DFT results

When HfTiMn in #74 is calculated with r2SCAN, the mean atomic volume is 17.6 Å3/atom.
We ran r2SCAN on Pb2NdAl3O8 in #224 and found that its mean atomic volume is 15.5 Å3/atom. In experiments on Pb2NdAl3O8 (Pn-3m), the volume is 15.38 Å³/atom (diffraction).
When Y2Pt3ZnAl4 in #115 is calculated with r2SCAN, the mean atomic volume is 18.3 Å3/atom.
We ran r2SCAN on ordered Sr0.95Ca0.05 in #123 and found that its mean atomic volume is 56.4 Å3/atom.
We ran r2SCAN on CeCuH4 in #40 and found that its mean atomic volume is 9.8 Å3/atom.
When NaCaMgFeSi4O12 in #5 is calculated with r2SCAN+U, the mean atomic volume is 10.9 Å3/atom.
When CeAuBr6 in #12 is calculated with r2SCAN+rVV10, the mean atomic volume is 32.8 Å3/atom.
We ran r2SCAN on TaCo4Zn in #216 and found that its mean atomic volume is 12.2 Å3/atom.